Computed values

We ran rev-vdW-DF2 on PbSiC2 (Pmm2) and found that its volume is 15.8 A^3/atom. We ran PBEsol on SrCaPb2S6 (I-42m) and found that its volume is 26.7 A^3/atom. We ran PBEsol on Li2PbO3 (Cmc21) and found that its volume is 12.5 A^3/atom. We ran PBE on CuAl (Pm-3m) and found that its volume is 13.4 A^3/atom. Experimentally, CuAl (C2/m) has a volume of 14.03 Å³/atom (diffraction). When HfMoN2 (P-3m1) (at 7.5 GPa) is calculated with AM05, the volume is 10.4 A^3/atom. We ran PET-OMAD-S (machine-learned potential) on SnAl7 (P4/mmm) and found that its volume is 17.5 A^3/atom. When LiNbO3-type MgTiO3 is calculated with rigid-ion Morse (force field), the volume is 10.3 A^3/atom. Measurements on MgTiO3 (R-3) find a volume of 10.25 Å³/atom (diffraction). When L10 PdPt (P4/mmm) is calculated with CHGNet 0.3.0 (machine-learned potential), the volume is 15.6 A^3/atom. We ran vdW-DF-cx on Ta2VMn (P2/m) ((001)-plane biaxial strain: +1%) and found that its volume is 15.0 A^3/atom. We ran PBE on SnC (R-3m) and found that its volume is 17.4 A^3/atom. When MgSiO3 (Pmn21) (at 2 GPa) is calculated with r2SCAN, the volume is 12.7 A^3/atom. In the lab, MgSiO3 (Pbca) at ambient pressure shows a volume of 10.42 Å³/atom (diffraction). When Ba2ZrVS6 (P-3m1) is calculated with PBE, the volume is 24.1 A^3/atom.